Simulation summary

[DFT (LDA)] α-silver gallium oxide (R-3m, No. 166), Al-for-Ga substitution (Al_Ga), 1 in every 13 substituted: calculated largest energy gap near the Fermi level = 0.741 eV, calculated E_LUMO − E_HOMO = 0.741 eV; vs experiment: undoped AgGaO2 (3-layer polytype, R-3m): band gap 2.5 eV (powder, diffuse reflectance)
[r2SCAN0] CoO2Se2Sr2Zn (Cm, No. 8), neutral O self-interstitial (O_i), periodic cell with 32 atoms: calculated largest energy gap near the Fermi level = 4.074 eV, calculated E_LUMO − E_HOMO = 4.074 eV, total spin moment ms of the cell = 0.000 Bohr magnetons, largest atomic spin magnetic moment = 2.506 Bohr magnetons
[TASK] Mo3S3Se5W (P1, No. 1): calculated largest energy gap near the Fermi level = 1.299 eV, calculated E_LUMO − E_HOMO = 1.299 eV
[B1WC] AlS5Te3Zn7 (P1, No. 1), closely spaced impurity pair: calculated largest energy gap near the Fermi level = 1.158 eV, calculated E_LUMO − E_HOMO = 1.158 eV